Calculated properties

With PBE, we obtain for lithium scandium oxide in I41/amd a net spin moment of 0.0 μ_B/atom.
Calculations on NiIrPS3 in P21 with r2SCAN+rVV10 yield a maximum local magnetic moment of 1.20 Bohr magnetons, a μ_0M_s of 0.00 T and an energy advantage of parallel spin alignment over the best alternative arrangement of -81 meV per magnetic atom.
Calculations on KNiO3 in P63/mmc with r²SCAN yield a net spin moment of 0.2 μ_B/atom.
As measured, Cr2N (P-31m) has a bulk modulus of 275 GPa. Calculations on chromium heminitride in P-31m with r²SCAN yield a bulk modulus K of 157 GPa.
Calculations on Eu3Bi2Te2S4 in R-3m with r2SCAN+rVV10 yield a V/N of 28 A^3/atom.
Calculations on LaCo2B2 in I4/mmm with r²SCAN yield a bulk modulus K of 144 GPa.
Calculations on W4Re3B3 in P63mc (spin-unpolarized) with r²SCAN yield a V/N of 12 A^3/atom.
Calculations on V3Ni20B6 in Fm-3m with r²SCAN (remark: the magnetic order is undecided) yield a net spin moment of 0.0 μ_B/atom.
Calculations on W4CrGaB2 in I4/mcm with r²SCAN yield a ΔHf of -0.2 eV per atom.
Calculations on K3As in P63/mmc with DD-RSH-CAM with spin-orbit coupling yield a calculated excess of the smallest direct bandgap over the fundamental bandgap at the DD-RSH-CAM level of 0.00 eV.
Calculations on yttrium oxide bromide in R-3m with r²SCAN yield a calculated minimum direct band gap of 4.69 eV.
With r²SCAN, we obtain for BaBeTiO4 in P63 a V/N of 14 A^3/atom.
Calculations on La4Mg3Al in Im-3m with r²SCAN yield a ΔHf of -0.2 eV per atom.
With r2SCAN+U+V, we obtain for LiFePO4 in Pnma (element: Fe) an average linear-response Hubbard U (r2SCAN) of 6.58 eV and an average metal–ligand intersite Hubbard V from linear response (r2SCAN) of 0.92 eV.
With r²SCAN, we obtain for Mg3Ta6O11 in P-3m1 a ΔHf of -2.7 eV per atom.
Calculations on LiNb3O6 in Immm with r2SCAN+D4 yield a ΔHf of -2.7 eV per atom.
Experiment gives ZrO2 (P21/c) a volume of 11.88 Å³/atom (diffraction). Calculations on ZrO2 in P63/mmc with PBE yield a V/N of 11 A^3/atom.
Calculations on Ti4Co7Si3 in R-3 with r²SCAN yield a density ρ of 6.86 g/cm^3, an energy above the convex hull of competing phases of 21 meV per atom, a cohesive energy of 5.33 eV per atom and a total DOS at the Fermi energy of 0.22 per eV per atom.
With r2SCAN+rVV10, we obtain for Ca3AlSb3 in Pnma a ΔHf of -1.0 eV per atom.
With PBE, we obtain for Hf4B2O11 in C2 a density ρ of 6.92 g/cm^3, an energy above the convex hull of competing phases of 33 meV per atom and a cohesive energy of 7.37 eV per atom.
Experiment gives Ag2FeSnS4 (I-42m) a volume of 22.57 Å³/atom (diffraction). Calculations on Ag2FeSnS4 in I-42m with PBE yield a V/N of 23 A^3/atom.
Calculations on CaYTl in P63/mmc with r²SCAN yield a V/N of 29 A^3/atom.
In the lab, In(OH)3 (dzhalindite, Im-3) shows a density of 4.34 g/cm³ (X-ray density from cell). With r2SCAN+rVV10, we obtain for In(OH)3 in Cm a density ρ of 4.06 g/cm^3, an energy above the convex hull of competing phases of 79 meV per atom and a cohesive energy of 3.93 eV per atom.
Calculations on BiP6F3 in P-1 with r2SCAN+rVV10 yield a V/N of 17 A^3/atom.